Calculated properties

Crystal; Symmetry; System; Method; Remark; Result; experiment
Ca3SiO; Imma; oxygen-site sulfur, dopant: S, 12.5%; GGA-PBEsol; -; "theoretical largest spacing between adjacent energy levels near the Fermi level 0.200 eV; theoretical occupied-unoccupied gap 0.200 eV"; undoped Ca3SiO (Imma): band gap = 0.87 eV (powder, diffuse reflectance)
SiGe; P4_122; (001) face, d_slab = 6.9 Å, hydrogen termination; HSE; -; conduction band minimum below the vacuum level 3.2 eV; -
Y3ZrIr8 intermetallic; Cm; -; r2SCAN-L; -; electronic density of states near the Fermi level (within about 0.4 eV) 0.706 states/eV per atom; -
D022-TiNi3; -; (100) face, 3.5 Å thick layer; MACE-MPA-0 (machine-learned potential); -; γ_surf 2.3 J/m^2; -
α-quartz GeO2; P3121; -; DD-r2SCANH; -; "theoretical largest spacing between adjacent energy levels near the Fermi level 7.505 eV; theoretical occupied-unoccupied gap 7.505 eV"; band gap = 6.6 eV (hexagonal, quartz type)
cerium iridium germanide (CeIrGe3); I4mm; (100) face, 4.4 Å thick layer; HSE; -; "electronic density of states near the Fermi level (within about 0.2 eV) 0.481 states/eV per atom; spin polarization around the Fermi energy 3.70 %; maximum local spin moment 0.984 Bohr magnetons"; -
SrGeH6; R-3m; -; GGA-PBEsol; -; V/N 10 Å3/atom; -
AgZn4; I4/m; (110) surface, 8.7 Å film; r2SCAN+D3(BJ)-ATM; -; γ_surf 1.3 J/m^2; -
Zn5SeTe4; I-4m2; zinc-site aluminum (site 2 of 3), on 1 of 15 sublattice sites; HSE; -; "theoretical largest spacing between adjacent energy levels near the Fermi level 1.923 eV; theoretical occupied-unoccupied gap 0.000 eV"; -
Pd5Zn2Si; Pbam; (100) surface, 13.4 Å film; r²SCAN; -; electron work function 4.5 eV; -
PtAg15; P-6m2; neutral C interstitial, 32-atom cell; GGA-PBEsol; -; electronic density of states near the Fermi level (within about 0.4 eV) 0.281 states/eV per atom; -
Bi2Se2ClI; P3m1; bismuth-site titanium (6-fold site), on 1 of 8 sublattice sites; r2SCAN+D3(BJ); -; "theoretical largest spacing between adjacent energy levels near the Fermi level 0.876 eV; theoretical occupied-unoccupied gap 0.000 eV"; -
La5Ir2 intermetallic; C2/c; (001) face, 3.6 Å thick layer; r²SCAN; -; electronic density of states near the Fermi level (within about 0.2 eV) 1.226 states/eV per atom; -
tungsten boride (W2B); I4/mcm; tungsten-site bismuth, on 1 of 16 sublattice sites; r²SCAN; -; "unit-cell edge length a 5.625 Å; c lattice constant 4.768 Å; average distance from the dopant site to its 15 nearest neighbors 2.860 Å; volume change per atom 2.526 %"; -
Mn2Fe2Co; I4/mmm; -; HSEsol; -; "electronic density of states near the Fermi level (within about 0.4 eV) 0.394 states/eV per atom; spin polarization around the Fermi energy -41.42 %; maximum local spin moment 3.633 Bohr magnetons"; -
scandium palladium germanide (Sc2Pd2Ge); C2/c; (100) face, 8.5 Å thick layer; SG4; doubtful: it includes the strain energy of another functional's geometry; γ_surf 1.7 J/m^2; -
Sc5In2Al; I4/mmm; (100) surface, 11.1 Å film; GGA-PBEsol; -; electron work function 3.6 eV; -
ZrTi4Co intermetallic; P4/mmm; (110) face, 6.3 Å thick layer; r²SCAN; -; theoretical VBM–CBM gap 0.0 eV; -
LaCoO3; Pnma; -; BEEF-vdW; doubtful: the gap is so narrow that the bands may be crossed or inverted; theoretical VBM–CBM gap 0.1 eV; LaCoO3 (R-3c): band gap = 0.3 eV (at an unstated temperature, by optical conductivity)
lithium calcium arsenide (LiCaAs); Pnma; (001) face, 7.8 Å thick layer; MS0; -; valence band maximum below the vacuum level 2.8 eV; -
V3BC; Cmcm; -; r²SCAN; -; "electronic density of states near the Fermi level (within about 0.4 eV) 0.403 states/eV per atom; enthalpy of mixing ΔH_mix from the Cmcm end members V3C2 and V3B2 -153.5 meV per atom"; -
IrPt2 intermetallic; P-3m1; iridium-site ruthenium, on 1 of 9 sublattice sites; HSE; -; electronic density of states near the Fermi level (within about 0.4 eV) 1.008 states/eV per atom; -
In5Sn; R32; (10-10) surface, 4.9 Å film; HSEsol; doubtful: it includes the strain energy of another functional's geometry; γ_surf 0.5 J/m^2; -
Au8Ga3Sn2 intermetallic; C2/m; -; GGA-PBEsol; -; bulk elastic modulus 88 GPa; -